Calculated properties

| formula | symmetry | case | experimental value | theory | remark | net magnetization [μ_B/atom] |
|---|---|---|---|---|---|---|
| monoclinic F6LiMnSr | Cc | - | - | r2SCAN | - | 0.45 |
| L11 CuNi | - | at 1.5 GPa | - | PBE | doubtful | 0.07 |
| trigonal MoS2Se2V | P3m1 | - | - | PBE+D3(BJ) | - | 0.13 |
| cubic LuNi6O8Tl | Pm-3 | - | - | PBE+U | - | 0.59 |
| tetragonal Al2FeRu | P4/mmm | - | - | PBEsol | doubtful | 0.24 |
| L12 Ni3Pt | Pm-3m | at 8 GPa | Ni3Pt (Cu3Au type, Pm-3m) at ambient pressure: saturation moment per atom 0.415 μB (0 K, ordered state) | r2SCAN | - | 0.68 |
| monoclinic F7LiNaNi2 | C2/m | - | - | PBE+U | - | 0.18 |
| triclinic Fe2O14P4Sr | P-1 | spins alternating (001) planes | - | PBEsol | - | 0.00 |
| orthorhombic Cu2F7FeIn | Imma | - | - | PBE+U | - | 0.00 |
| Fe3Co3Mg2C2 | P4mm | on the lattice of Fe3Co3Zn2C2 | - | PBEsol | - | 0.50 |
| orthorhombic CoMnNiPd | Pmm2 | +2% biaxial strain in the (010) plane, other dimensions held | - | PBEsol | - | 1.56 |
| cubic AlMnRuTa | F-43m | - | - | PBE | - | 0.23 |
| Li2CuF4 | P21/c | - | - | PBE | - | 0.14 |
| trigonal ordered ReSe0.5Te1.5 | P3m1 | - | - | LDA | - | 0.00 |
| Fe6GaSn | P-6m2 | spins ferromagnetic | - | PBE | - | 1.60 |
| CoSe | P63/mmc | - | - | LDA | doubtful | 0.00 |
| monoclinic CoPtRu2Si4 | Pm | - | - | PBE | - | 0.02 |
| CuAl2-type CrSb2 | I4/mcm | spins alternating (110) planes | CrSb2 (I4/mcm): saturation moment per atom 0.4 μB (saturation moment) | WC | - | 0.00 |
| ScAgCrO4 | Imma | - | - | r2SCAN | - | 0.29 |
| Nb2WVO8 | C2/m | - | - | PBE | not the ground state | 0.18 |
| monoclinic CrKO3Rb2 | P2_1/c | - | - | PBE+U | - | 0.00 |
| Hf2NbVN4 | C2/m | +1.6% uniaxial strain along [010] | - | PBEsol | - | 0.05 |
| VPb2 | P6222 | - | - | PBEsol | - | 0.42 |
| trigonal CoInNi | P3m1 | on the lattice of CoAgNi | - | vdW-DF-cx | - | 0.00 |